DFT results

| Crystal | Space group | System | Functional | Remark | Result | measured |
|---|---|---|---|---|---|---|
| CaCd2Zn3O6 | P3m1 | - | PET-OMat-S (machine-learned potential) | without LO-TO splitting | maximum zone-center phonon frequency (no LO-TO splitting) 559 cm^-1 | - |
| NbTi5C2N2 | C2 | - | revTPSS | - | DOS near EF (about ±0.2 eV) 0.605 states/eV per atom | - |
| InAl3P4 | P3m1 | +1% biaxial strain in the (11-20) plane | CHGNet 0.3.0 (machine-learned potential) | - | strain energy 0.700 meV per atom; average in-plane normal stress (+ tensile, − compressive) 0.505 GPa | - |
| t-tellurium | - | -0.75% uniaxial strain along [11-20] | PBE+D3(BJ) | - | lowest optical phonon frequency at Γ (imaginary shown as negative) 77.62 cm^-1 | - |
| Co2NiIn3 | P-3m1 | - | TPSS | - | theoretical electronic band gap 0.00 eV | - |
| NdGeSi | Imma | -1.5% biaxial strain in the (001) plane | LDA | - | magnetic moment 1.16 μB/atom | - |
| Y3InN4 | I4/mmm | - | PET-OMAD-S (machine-learned potential) | - | K0 156 GPa | - |
| ZrHf3O8 | C222 | - | HSEsol | - | theoretical Eg^dir 5.811 eV | - |
| In7P5As2 | R3m | +0.5% biaxial strain in the (0001) plane | PBE+D3(BJ) | - | V/N 26.8 Å³/atom | - |
| Fe2CoNi | I-4m2 | - | revPBE | - | DOS near EF (about ±0.2 eV) 0.806 states/eV per atom; mean magnitude of the group velocity on the Fermi surface 2.978 10⁵ m/s; spin polarization near EF -48.95 %; max. atomic spin moment ms 2.598 Bohr magnetons | - |
| MgZnO2 | Cm | - | LDA | - | theoretical Eg^dir 2.049 eV | MgZnO2 (alloy, P63mc): band gap = 4.5 eV (film) |
| AlTaO4 (aluminum tantalate) | C2/m | -0.75% uniaxial strain along [010] | PET-MAD-S 1.6 (machine-learned potential) | - | strain energy 0.610 meV per atom; longitudinal stress in uniaxial tension (+) or compression (−) -2.249 GPa | - |
| rutile germanium dioxide | P42/mnm | at 12 GPa | LDA | without LO-TO splitting | maximum zone-center phonon frequency (no LO-TO splitting) 900 cm^-1 | GeO2 (rutile, P42/mnm) at ambient pressure: highest zone-centre phonon = 870 cm⁻¹ (B2g Raman) |
| KLaCr2O6 | P4/mmm | at 8 GPa | PET-OMat-S (machine-learned potential) | - | lowest optical phonon frequency at Γ (imaginary shown as negative) 120.3 cm^-1 | - |
| Mg2SnSiO6 | R3 | +1.5% uniaxial strain along [0001] | MACE-MPA-0 (machine-learned potential) | - | V/N 10.5 Å³/atom | - |
| InAlSe3 | C2/m | - | HSE06@PBE | - | theoretical Eg^dir 0.863 eV | - |
| W3MoGeSi7 | I4mm | +3% biaxial strain in the (110) plane | SevenNet-0 (machine-learned potential) | - | V/N 14.2 Å³/atom | - |
| WReO6 | P4/mmm | -1.5% biaxial strain in the (110) plane | WC | - | V/N 13.3 Å³/atom | - |
| ZnTe | F-43m | - | PBE0@PBE | - | theoretical electronic band gap 2.66 eV | band gap = 2.39 eV (2 K) |
| Ba5Bi3 | P63/mcm | - | WC | doubtful | DOS near EF (about ±0.4 eV) 0.373 states/eV per atom | - |
| Nb2SiC | P4/mmm | -1% biaxial strain in the (001) plane | PBE | - | V/N 13.9 Å³/atom | - |
| RuRh | C2 | - | r2SCAN | - | DOS near EF (about ±0.2 eV) 0.925 states/eV per atom | - |
| Co8GeSi7 | Pm | - | PET-OMat-S (machine-learned potential) | without LO-TO splitting | maximum zone-center phonon frequency (no LO-TO splitting) 412 cm^-1 | - |
| Cs2Ge2Cl3Br3 | P-4m2 | - | PBE | - | theoretical Eg^dir 0.886 eV | - |
| LiAg2Pb | Fm-3m | on the lattice of LiAg2Sn | PBEsol+D3(BJ) | - | theoretical electronic band gap 0.00 eV | - |
| MnCoPtNi | Pmmm | -0.75% biaxial strain in the (100) plane | PBEsol | - | length of lattice vector a 3.613 Å; lattice parameter b 3.590 Å; cell length c 3.651 Å; calculated density 12.89 g cm⁻³; average nearest-neighbor distance 2.546 Å; shortest Pt nearest-neighbour distance 2.546 Å | - |
| PdNi3Ge4 | Pm | - | PW91 | doubtful: it includes the strain energy of another functional's geometry | formation enthalpy -0.31 eV atom⁻¹ | - |
| Ca2CdSnF8 | P4mm | on the lattice of Ca2PbSnF8 | PBE+D3(BJ) | - | theoretical electronic band gap 2.30 eV | - |
| Mo4SeTe7 | P3m1 | +0.5% biaxial strain in the (0001) plane | rev-vdW-DF2 | doubtful | me* 0.80 m0 | - |
| MoSi2-type Hf2Cu | - | - | PET-MAD-S 1.6 (machine-learned potential) | - | formation enthalpy -0.15 eV atom⁻¹ | - |
| Cu2InGaO4 | Pmma | +4.5% uniaxial strain along [001], other dimensions held | PBE | - | strain energy 13.91 meV per atom; longitudinal stress in uniaxial tension (+) or compression (−) 7.587 GPa | - |
| Sr2ZrSnO6 | P4/mmm | - | LDA | - | calculated density 5.950 g cm⁻³; average nearest-neighbor distance 2.193 Å; length of lattice vector a 5.734 Å; cell length c 4.084 Å; ⟨dNN⟩ (Zr site, 6-fold coordination) 2.041 Å | - |